Calculated properties

DFT (PBEsol) gives Pd2Au3In2 [C2/m] a volume of 17.2 Å^3/atom. MEAM (force field) gives L10 PtFe (remark: not the ground state) a volume of 13.3 Å^3/atom. In experiments on it, the volume is 13.80 Å³/atom (diffraction). HSE06 hybrid DFT predicts that BaNiSn2 [Cmcm] has a volume of 26.0 Å^3/atom. SevenNet-0 (machine-learned potential) gives orthorhombic Pr₂CuN₃ [#71] a volume of 14.6 Å^3/atom. GFN1-xTB (tight binding) gives hexagonal titanium diselenide [#186] (under 3 GPa pressure) (remark: doubtful: it relaxed to a cell whose proportions differ from the given one's by over 8%) a volume of 18.8 Å^3/atom. Measurements on TiSe2 (P-3m1) at ambient pressure find a volume of 21.60 Å³/atom (diffraction). PET-OMat-S (machine-learned potential) gives SrZn2Sn2 [P21/m] a volume of 25.0 Å^3/atom. mBEEF predicts that K2NiF4-type calcium orthogermanate ([110] axis strained uniaxially by +0.5%) has a volume of 11.9 Å^3/atom. Measurements on unstrained Ca2GeO4 (Pnma) find a volume of 14.46 Å³/atom (295 K, diffraction). DFT (PBEsol) predicts that Ba2MgF6 [I4/mmm] has a volume of 14.7 Å^3/atom.